Calculated properties

Crystal, Space group, Case, observed, Functional, Calculated band-gap energy [eV]
InSn(010) slab, "C2/m, #12", thickness t = 8.5 Å, "bulk InSn (phase not stated): band gap = 0 eV (a metal, no gap)", AM05, 0.00
YAuSn, "P63mc, #186", -, -, r2SCAN, 0.00
PbSnTe2, R-3m, "(11-20) surface, 8.9 Å film", -, PBE, 0.58
ordered GaP0.8As0.2, "Cm, #8", -, "GaP0.8As0.2 (alloy, F-43m): band gap = 2.06 eV (polycrystal, indirect, photovoltaic and luminescence)", WC, 1.18
GdNiSi(100) slab, "P4/nmm, #129", thickness t = 8.0 Å, -, PBEsol, 0.00
B1 lead sulfide(110) slab, -, thickness t = 4.3 Å, "bulk PbS (Fm-3m): band gap = 0.41 eV (powder, diffuse reflectance)", LDA (VWN), 1.67
PdTe2 (palladium ditelluride), "Pa-3, #205", -, "PdTe2 (C6, P-3m1): band gap = 0 eV (a metal, no gap)", LDA, 0.00
Zr3Al, P63/mmc, "(0001) surface, 5.0 Å film", "bulk Zr3Al (Pm-3m): band gap = 0 eV (a metal, no gap)", optB86b-vdW, 0.00